Computed values

[DFT (r2SCAN)] Zr2IrAl3 (P6_3/mmc, hexagonal), (11-20) facet: surface energy = 1.93 J/m²
[DFT (r2SCAN)] Ni4As3SeS4 (R3, rhombohedral) (remark: the magnetic order is undecided): total magnetic moment per atom = 0.08 μB per atom
[PBEsol+DMFT at 600 K with a fixed double counting] Ti4VN4 (I4/m), double counting: fixed, bands: pbesol, kelvin: 600: magnetic-ion contribution to the states at the poorer edge of the DMFT gap (0 if there is no gap or a wide band sets it) = 0.00 %
[DFT (r2SCAN)] FeAlGe (Fddd, orthorhombic): density ρ = 6.04 g/cc, decomposition energy (negative if stable) = 136 meV atom⁻¹, cohesive energy of the solid = 4.07 eV atom⁻¹, Fermi-level density of states = 0.42 per eV per atom
[derived from the RPA on formation and cohesion (on r²SCAN's orbitals)] Ti4H5 (P-42m): RPA formation energy per H atom = -0.683 eV
[DFT (r2SCAN)] KV3Se3 (P2_1/m, monoclinic): shear modulus μ = 15 GPa, tensile modulus = 39 GPa
[DFT (r2SCAN)] Dy2Al3Si2 (C2/m, monoclinic): compression modulus = 94 GPa
[DFT (r2SCAN)] L11 NiCu: density ρ = 9.33 g/cc, decomposition energy (negative if stable) = 39 meV atom⁻¹, cohesive energy of the solid = 4.23 eV atom⁻¹, Fermi-level density of states = 0.58 per eV per atom
[DFT (r2SCAN)] YCuSn2 (P4/nmm): formation energy = -0.48 eV atom⁻¹
[DFT (r2SCAN)] V5Ga2C3 (R-3m): calculated energy band gap = 0.00 eV
[DD-r²SCANH with spin-orbit coupling] Al2Se2S (Imm2, orthorhombic): calculated energy band gap = 3.92 eV
[r²SCAN+U] La2Mo2O7 (Pnnm): calculated Eg (direct) = 1.23 eV
[DFT (r2SCAN)] FeCoPd6 (P4/mmm), (113) surface: surface energy = 1.67 J/m²
[DFT (r2SCAN)] CuCrSnTe4 (Imma, orthorhombic): compression modulus = 55 GPa
[diffusion Monte Carlo on cohesion (with LDA's fixed nodes, against r²SCAN)] Li2O (Fm-3m, cubic): ΔE_coh (DMC − DFT) = 0.03 eV atom⁻¹
[hybrid DFT (HSE06)] Ba3Ta4O12 (Im-3m, cubic): calculated energy band gap = 0.00 eV
[DFT (r2SCAN)] Sr2YTaO6 (P2_1/c, monoclinic): total magnetic moment per atom = 0.00 μB per atom
[r²SCAN+rVV10] CuTaS3 (Pnma, orthorhombic): density ρ = 5.82 g/cc, decomposition energy (negative if stable) = -46 meV atom⁻¹, cohesive energy of the solid = 5.26 eV atom⁻¹
[DFT (r2SCAN)] Ti3Zn2O (P4_132, cubic), (221) facet: surface energy = 1.93 J/m²
[DFT (r2SCAN)] NiAs-type CrSe (P63/mmc): largest site-resolved magnetic moment = 3.71 Bohr magnetons, magnetization = 1.21 T, spin polarization ratio at the Fermi energy (absolute value) = 100 %, energetic preference for ferromagnetism over the lowest-lying alternative ordering = 28.4 meV per magnetic atom [experimental value: ordered moment 2.9 μB (powder, for Cr, in the basal plane, neutron diffraction)]
[r²SCANh] BaZnOS (Cmcm): total magnetic moment per atom = 0.00 μB per atom
[DFT (r2SCAN)] CoAl2O4 (Fd-3m): total magnetic moment per atom = 0.00 μB per atom
[r²SCAN, calibrated] Fe3Al2Si4 (Cmcm, orthorhombic), element: Fe: ⁵⁷Fe isomer shift = 0.09 mm/s
[hybrid DFT (HSE06)] Fe2P2O7 (P2_1/c, monoclinic): calculated Eg (direct) = 4.20 eV, density ρ = 3.81 g/cc, decomposition energy (negative if stable) = -12 meV atom⁻¹